Simulation summary

compound & symmetry & functional & result & expt. \\
\hline
Cl3 Hg1 Tl1 & Pnma & optB86b-vdW & atomic volume 27 Å³ per atom & - \\
Ca2CuO3 & Immm & r2SCAN+rVV10 & orientation-averaged shear modulus G 73.7 GPa; orientation-averaged Young's modulus 186 GPa; ν (polycrystalline) 0.260; elastic constant C$_{11}$ 196 GPa; elastic constant C$_{12}$ 41.7 GPa; elastic constant C$_{13}$ 50.7 GPa & - \\
Cr1 O2 Pd1 & R$\bar{3}$m & revTPSS & spin moment per Cr atom 2.21 μB & ordered moment 2.2 μB (delafossite, single crystal, for Cr, 2 K, single-crystal neutron diffraction) \\
monoclinic MoO$_{2}$ & - & r2SCAN+U & theoretical energy band gap 0.0 eV & - \\
Eu2 O6 S1 & C2/c & AM05 & atomic volume 12 Å³ per atom & volume 12.36 Å³/atom (diffraction) \\
CsNO$_{3}$-II & - & HSE06 hybrid DFT & atomic volume 19 Å³ per atom & volume 18.00 Å³/atom (diffraction) \\
pyrite FeS2 & Pa-3 & B3LYP & total (electronic + ionic) dielectric constant 10 & static permittivity 26.31 (infrared reflectivity oscillator fit) \\
Cl1 O1 V1 & Pmmn & r2SCAN+U+rVV10 & a 3.310 Å; lattice parameter b 3.753 Å; length of lattice vector c 7.917 Å & a = 3.77, b = 3.297, c = 7.907 Å (orthorhombic Pmmn, paramagnetic, 150 K, neutron powder diffraction, on the paper's own axes) \\
hexagonal YAlO3 & P63/mmc & DFT (PBEsol) & a 3.446 Å; length of lattice vector c 11.352 Å & a = 3.68, c = 10.52 Å (diffraction) \\
delafossite CuGaO2 & R-3m & HSE06+D3 & theoretical energy band gap 2.6 eV & band gap 2.55 eV (powder, optical absorption) \\
Cl1 O8 Pb2 Se2 V1 & P2$_{1}$ & vdW-DF3-opt2 & atomic volume 16 Å³ per atom & volume 15.75 Å³/atom (293 K, diffraction) \\
niningerite (MgS) & - & HSEsol & total (electronic + ionic) dielectric constant 14 & static permittivity 11 (rock salt) \\